Simulation summary

Crystal & Space group & System & experimental value & Theory & Remark & Result \\
\hline
Na$_{2}$In$_{2}$GeSe$_{6}$ & No. 9 & - & - & GGA-PBE & - & formation energy per atom -0.7 eV per atom \\
Cr2O3 & R-3c & on the r2SCAN+U structure & refractive index 2.5 (at 589.3 nm, 293 K) & r2SCAN+U with independent particles and G0W0's gap, at 589 nm & - & refractive index 2.51; linear birefringence 0.0521 \\
LiIn & No. 227 & - & volume 19.53 Å³/atom (diffraction) & LAK & - & volume 21 Å³/atom \\
Zn$_{2}$PN$_{3}$ & No. 36 & - & - & MS2 & - & theoretical smallest direct band-gap energy E$_{g}$,dir 3.52 eV \\
potassium hexaboride & No. 221 & - & - & PBE0 & - & volume 11 Å³/atom \\
KBOC & No. 160 & - & - & DFT-LDA & - & theoretical smallest direct band-gap energy E$_{g}$,dir 5.32 eV \\
fluorite cadmium fluoride & - & on the r2SCAN+rVV10 structure & electronic permittivity 2.4 (fluorite, 80 K) & r²SCAN & - & high-frequency dielectric constant ε$_{∞}$ 2.65 \\
orthorhombic sodium tetrafluoroborate & - & - & formation enthalpy -1844.7 kJ/mol (298 K) & HSE06+D3 & - & formation energy per atom -3.1 eV per atom \\
cubic double perovskite strontium aluminum niobate & - & - & - & r2SCANh & of the electrons alone, at long wavelengths & refractive index 2.01; linear birefringence 0.000 \\
CdI2-type cobalt(II) bromide & - & - & - & BLYP & it relaxed far from the starting structure & static relative permittivity 6 \\
K$_{2}$CuNbS$_{4}$ & No. 70 & - & - & AM05 & - & theoretical smallest direct band-gap energy E$_{g}$,dir 2.23 eV \\
GdScO3 & Pnma & - & - & PBE+D3 & in its own antiferromagnetic order & net magnetic moment μ 0.0 Bohr magnetons per atom \\
chalcopyrite copper gallium sulfide & - & - & bulk modulus 94 GPa (chalcopyrite) & revTPSS & - & K$_{0}$ 81 GPa \\
alpha-germanium monosulfide & - & - & formation enthalpy -69 kJ/mol (orthorhombic) & LAK & - & formation energy per atom -0.3 eV per atom \\
ErPdSb & No. 216 & - & - & B3LYP & - & c$_{33}$ 134 GPa; c$_{44}$ 49.2 GPa; c$_{66}$ 49.2 GPa \\
huntite-type gadolinium iron borate & - & - & - & GGA-PBE & - & c$_{33}$ 186 GPa; c$_{44}$ 39.5 GPa; c$_{66}$ 59.6 GPa \\
Ca4Al6WO16 & I-43m & - & - & GGA-PBEsol & - & formation energy per atom -3.0 eV per atom \\
sulvanite-type copper niobium sulfide & - & - & - & revTPSS & - & theoretical smallest direct band-gap energy E$_{g}$,dir 2.12 eV \\
zinc-blende cadmium telluride & - & - & formation enthalpy -92.5 kJ/mol (single crystal, 298 K) & vdW-DF-cx & - & formation energy per atom -0.3 eV per atom \\
cubic perovskite potassium niobate & - & - & KNbO3 (P4mm): volume 12.98 Å³/atom (diffraction) & r2SCANh & - & volume 13 Å³/atom \\
zinc-blende InAs & F-43m & - & longitudinal speed of sound 4.28 km/s, transverse speed of sound 2.35 km/s, Debye temperature 251 K (cubic) & vdW-DF-cx & - & longitudinal sound speed 3.99 km s⁻¹; transverse acoustic velocity 2.14 km s⁻¹; Debye temperature 231 K \\
orthorhombic neodymium orthoferrite & - & - & a = 5.589, b = 7.762, c = 5.449 Å (293 K, diffraction, on the paper's own axes) & rev-vdW-DF2 & - & unit-cell parameter a 5.649 Å; b 7.745 Å; unit-cell edge length c 5.427 Å \\
SeO2 & P42/mbc & - & volume 14.58 Å³/atom (139 K, diffraction) & revTPSS & - & volume 15 Å³/atom \\
EuGa$_{2}$Se$_{4}$ & No. 70 & - & volume 26.18 Å³/atom (diffraction) & r2SCANh & - & volume 27 Å³/atom \\
ThOTe & P4/nmm & - & optical gap 1.45 eV (at an unstated temperature, by optical absorption, on a single crystal) & HSE & it relaxed far from the starting structure & theoretical smallest direct band-gap energy E$_{g}$,dir 1.42 eV \\
europium(III) tungstate & No. 15 & - & volume 13.89 Å³/atom (diffraction) & GGA-PBE & - & volume 15 Å³/atom \\
demicheleite-(Br) (bismuth sulfobromide) & - & - & a = 8.155, b = 4.064, c = 9.86 Å (powder X-ray diffraction, on the paper's own axes) & GGA-PBEsol & - & unit-cell parameter a 8.121 Å; b 4.023 Å; unit-cell edge length c 9.859 Å \\
ZnSb2O6 & P42/mnm & - & band gap 3.31 eV (single crystal, 295 K, UV-vis absorption edge) & r2SCAN0 & - & theoretical smallest direct band-gap energy E$_{g}$,dir 4.33 eV \\
titanium(III) oxychloride & No. 59 & - & formation enthalpy -180 kcal/mol (298 K) & revTPSS & it relaxed far from the starting structure & formation energy per atom -2.4 eV per atom \\
GdPd$_{3}$ & No. 221 & - & volume 16.98 Å³/atom (diffraction) & PET-OMATPES (a learned potential that was trained on r2SCAN), at its own relaxed structure and not DFT's & - & volume 17 Å³/atom \\
spinel ZnGa2O4 & Fd-3m & - & bulk modulus 233 GPa (spinel) & rev-vdW-DF2 & - & K$_{0}$ 176 GPa \\
β-uranium trioxide & No. 4 & - & band gap 2.17 eV (experimental value quoted from Idriss) & r2SCAN, corrected for spin-orbit coupling & - & theoretical smallest direct band-gap energy E$_{g}$,dir 1.35 eV \\